Computed values

crystal & space group & case & theory & remark & result & measured \\
\hline
iridarsenite (IrAs2) & P21/c & - & r2SCAN & - & theoretical direct band gap 1.18 eV & - \\
Pd3Pb & Pm-3m, cubic & - & r2SCAN & - & formation energy from the elements -0.31 eV per atom & formation enthalpy = -118.4 kJ/mol (high-temperature direct synthesis calorimetry) \\
YNiAl & P-62m, hexagonal & - & revPBE & - & formation energy from the elements -0.60 eV per atom & - \\
Nb5Ge3 & I4/mcm, tetragonal & - & rVV10 & - & net spin moment 0.00 μB/atom & - \\
alpha-calcium metal & - & - & PBEsol, at 300 K with vibrations, on the crystal relaxed again in that & - & atomic volume 41.4 Å³ per atom & volume = 43.93 Å³/atom (298 K, diffraction) \\
cuprous hydride & P63mc, hexagonal & - & r²SCANh & - & atomic volume 7.9 Å³ per atom & volume = 8.36 Å³/atom (diffraction) \\
burnt lime & - & - & HSE06+D3 & - & formation energy from the elements -3.20 eV per atom & formation enthalpy = -635.09 kJ/mol \\
bcc elemental chromium & - & - & OFR2 & - & compressional wave velocity vp 6.78 km/s; shear wave velocity 4.31 km/s; Debye temperature θD 615 K & longitudinal speed of sound = 6.608 km/s (polycrystal, 293 K), transverse speed of sound = 4.005 km/s (polycrystal, 293 K), Debye temperature = 630 K (bcc) \\
Ti4O7 & P-1 & - & RPBE & in its own antiferromagnetic order & net spin moment 0.00 μB/atom & - \\
delafossite copper(I) gallium oxide & - & - & HSE06+D3 & - & theoretical direct band gap 3.96 eV & CuGaO2 (Pna21): band gap = 1.47 eV (powder, diffuse reflectance absorption edge) \\
LaAl & Cmcm, orthorhombic & - & revPBE & - & formation energy from the elements -0.41 eV per atom & - \\
Cd4As2I3 & Pa-3 & - & MS2 & - & unit cell dimension a 13.038 angstrom & a = 12.993 Å (diffraction) \\
RbSn2Br5 & I4/mcm & on the r2SCAN+rVV10 structure & QSGW with the vertex & - & theoretical direct band gap 4.62 eV & band gap = 3.08 eV (powder, diffuse reflectance) \\
hexagonal La2O2S & P-3m1 & - & PBE & - & atomic volume 20.0 Å³ per atom & volume = 19.70 Å³/atom (diffraction) \\
Pd2In3 & P-3m1, trigonal & - & r2SCAN & - & atomic volume 20.0 Å³ per atom & - \\
spinel cobalt(II,III) sulfide & - & - & LDA & - & net spin moment 0.00 μB/atom & - \\
Pb5S2I6 & C2/m, monoclinic & - & OFR2 & - & theoretical direct band gap 1.91 eV & optical gap = 2.0 eV (approximate value, reflection spectra) \\
tausonite (strontium titanium trioxide) & - & - & r2SCAN & - & atomic volume 11.9 Å³ per atom & volume = 11.91 Å³/atom (diffraction) \\
In4(P2S6)3 & P21/c, monoclinic & - & PBEsol & - & unit cell dimension a 6.962 angstrom; b lattice parameter 10.498 angstrom; cell parameter along the c axis 18.171 angstrom; crystallographic angle β 106.76 ° & - \\
tephroite (dimanganese silicate) & - & - & HSE06 & - & site-resolved spin magnetic moment of Mn 4.26 μ_B & ordered moment = 2.56 μB (tephroite, single crystal, for Mn, 20 K, M1 site, antiferromagnetic component, in applied magnetic field, polarized neutron diffraction) \\
ferroelectric sodium nitrite & - & - & r²SCAN0 & without LO-TO splitting & highest optical phonon frequency at Γ 1456 cm^-1 & highest zone-centre phonon = 1320 cm⁻¹ (ferroelectric, 298 K, A1 internal mode nu1, only TO modes listed) \\
perovskite terbium manganite & - & - & HSE06+D3 & - & ε∞ 4.85 & electronic permittivity = 5.37 (orthorhombic distorted perovskite, single crystal, along b, infrared reflectivity) \\
Li2GeO3 & Cmc21 & - & SCAN & - & formation energy from the elements -2.13 eV per atom & - \\
Au2HfAl & Fm-3m, cubic & - & r²SCANh & - & formation energy from the elements -0.54 eV per atom & - \\
europium(III) tungstate & C2/c, monoclinic & - & r²SCAN+D3 & - & site-resolved spin magnetic moment of Eu 5.95 μ_B & - \\
aluminate sodalite Ca4Al6WO16 & I-43m, cubic & - & PBE & - & theoretical direct band gap 3.99 eV & - \\
Be3Mn4Si3O12S & P-43n & - & r2SCAN & - & energy of cohesion 5.86 eV per atom & - \\
CuHg(SeO3)2 & P21/c, monoclinic & - & BLYP & it relaxed far from the starting structure & theoretical direct band gap 1.01 eV & - \\
Ti5Si3 & P63/mcm & - & BLYP & - & site-resolved spin magnetic moment of Ti 0.00 μ_B & - \\
α-diarsenic tritelluride & - & - & r2SCAN & - & c66 5.4 GPa & - \\
B2 RuGa & Pm-3m & - & r²SCAN+rVV10 & - & site-resolved spin magnetic moment of Ru 0.00 μ_B & - \\
Ba2TbNbO6 & I4/m & - & HSE06+D3 & - & static dielectric constant 37.4 & Ba(Tb0.5Nb0.5)O3 (alloy, perovskite): static permittivity = 39 (ceramic, at microwave frequencies) \\